DFT results

We ran HSE06+D3(BJ) on C14H4S12 (No. 2) and found that its computed energy gap is 2.0 eV.
When Zr2Te (No. 63) is calculated with optB88-vdW, the computed energy gap is 0.0 eV.
We ran r2SCAN on Fe5Co2Pt (No. 160) (+1.5% biaxial strain in the (0001) plane) and found that its computed energy gap is 0.0 eV.
We ran HSE06+D3(BJ) on C24H16 (No. 4) (at 4 GPa) and found that its computed energy gap is 1.1 eV. In the lab, C24H16 (P21) shows an optical gap of 2.21 eV (film, UV-vis absorption onset).